## Be in contact with ZnTe(001)
r2SCAN with HSE06 band edges results
remark: this method failed a lab check: a barrier's change between two contacts on one III–V crystal; this method failed a lab check: a barrier's change between two nitrides or other such compounds on Si or Ge
electron barrier: 1.33 eV
hole barrier: 0.625 eV

## Fm-3m CdF2(110) on F-43m ZnTe(110)
r2SCAN+rVV10 with HSE06 band edges results
valence offset (film less substrate): -4.80 eV
conduction offset (film less substrate): -1.61 eV

## Gd2BiO2(001) on top of LiF(100)
r2SCAN+rVV10 with HSE06 band edges results
remark: this method failed a lab check: a barrier's change between two metals on one substrate; 4f levels left out
electron barrier: 7.66 eV
hole barrier: 4.19 eV

## ordered Hf0.5Ti0.5C (space group R-3m, no. 166)
r²SCAN results
energy of formation: -0.99 eV/atom

## NaF(100)/TmNiSb(110), coincidence cell 2
r2SCAN+rVV10 with HSE06 band edges results
remark: 4f levels left out
valence offset (film less substrate): -6.97 eV
conduction offset (film less substrate): 1.48 eV

## LiF(100)/K2MgH4(001)
r2SCAN+rVV10 with HSE06 band edges results
valence offset (film less substrate): -4.59 eV
conduction offset (film less substrate): 2.65 eV

## I4/mmm Ba2SnO4(001) on Fm-3m MgO(100)
r2SCAN+rVV10 with HSE06 band edges results
valence offset (film less substrate): -0.330 eV
conduction offset (film less substrate): -2.60 eV

## SrMg2Bi2(10-11)/BaMg2Bi2(10-11)
r2SCAN+rVV10 results
work of separation: 0.953 J/m²
shortest distance across: 2.93 Å
interface dipole: 0.173 eV

## V3CAs (space group Cmcm, no. 63), compare: mixture
GGA-PBEsol results
volume in PBEsol: 11.73 Å³ per atom
formation energy in PBEsol: -0.596 eV per atom
measured: volume = 12.21 Å³/atom (diffraction)

## In0.375Ga0.625As/In0.4375Al0.4375Ga0.125As on In0.375Ga0.625As(001)
HSE06+SOC results
electron barrier from the first layer into the second: 0.414 eV
hole barrier from the first layer into the second: 0.217 eV
calculated first layer's gap: 0.743 eV
calculated second layer's gap: 1.37 eV

## MoC(10-10)/Fe(100)
r2SCAN+rVV10 results
work of separation: 5.00 J/m²
shortest distance across: 2.03 Å
contact potential: 1.56 eV

## WS2(0001)/OsAl2(001)
r2SCAN+rVV10 with HSE06 band edges results
valence offset (film less substrate): -0.187 eV
conduction offset (film less substrate): 0.283 eV

## F-43m CuI(110) on P4mm PbTiO3(100)
r2SCAN+rVV10 with HSE06 band edges results
valence offset (film less substrate): 1.52 eV
conduction offset (film less substrate): 1.22 eV

## junction between LaGaO3 and NaSbO3, (001) orientation, at the in-plane lattice constant of NdGaO3
a dielectric-dependent hybrid+SOC results
hole barrier from the first layer into the second: 0.675 eV
calculated first layer's gap: 5.95 eV
calculated second layer's gap: 3.60 eV

## junction between Ge0.09375Si0.90625 and Ge0.34375Si0.65625, (001) orientation, at the in-plane lattice constant of Si
HSE06+SOC results
electron barrier from the first layer into the second: 0.0872 eV
hole barrier from the first layer into the second: -0.258 eV
calculated first layer's gap: 1.05 eV
calculated second layer's gap: 0.875 eV

## MgBr2(0001)/Sr2PdO3(101)
r2SCAN+rVV10 with HSE06 band edges results
valence offset (film less substrate): -4.57 eV
conduction offset (film less substrate): -1.14 eV

## monolayer MoSSe (S side down) supported on NbSe2
r2SCAN+rVV10 results
unrelaxed work of separation: 0.305 J/m²
spacing: 3.31 Å
work function of the contact: 5.76 eV
change of vacuum level on adding the sheet: -0.927 eV

## ZrTe(10-11)/hexagonal GaN(11-20)
r2SCAN+rVV10 results
remark: this method failed a lab check: work of separation
work of separation: 1.98 J/m²

## Pt(100)/SrO(100)
r2SCAN+rVV10 results
shortest distance across: 2.07 Å
interface dipole: 3.10 eV

## NbSi2(0001)/Ge(111)
r2SCAN+rVV10 results
remark: this method failed a lab check: work of separation
work of separation: 2.06 J/m²

## Ni2Si(001) on top of Na2Te(110)
r2SCAN+rVV10 with HSE06 band edges results
remark: this method failed a lab check: a barrier's change between two metals on one substrate
electron barrier: 0.869 eV
hole barrier: 1.85 eV

## Pt2B(0001) on top of AlSb(110), coincidence cell 3
r2SCAN+rVV10 with HSE06 band edges results
remark: this method failed a lab check: a barrier's change between two metals on one substrate
electron barrier: 0.871 eV
hole barrier: 0.683 eV

## tantalum nickel boride Ta4Ni3B2 (space group P-62m, no. 189)
r²SCAN results
density: 13.38 g/cm³
energy above competing phases: 426 meV/atom
cohesive energy: 6.60 eV/atom
states at Fermi level: 0.64 per eV per atom

## junction between ZnSe and MgTe0.1875S0.8125, (001) orientation, at the in-plane lattice constant of GaAs
HSE06+SOC results
electron barrier from the first layer into the second: 0.498 eV
calculated first layer's gap: 2.32 eV
calculated second layer's gap: 3.07 eV